C2H3N (Cmc21): theory against experiment

Volume. Calculations give 9.38 Å³/atom with r2SCAN+rVV10. Measurements give 10.74 Å³/atom (206 K, diffraction).

Highest zone-center phonon (calculated without LO-TO splitting). Calculations give 3106 cm⁻¹ with r2SCAN+rVV10. Experiment gives 2996 cm⁻¹ (81 K, infrared transmission).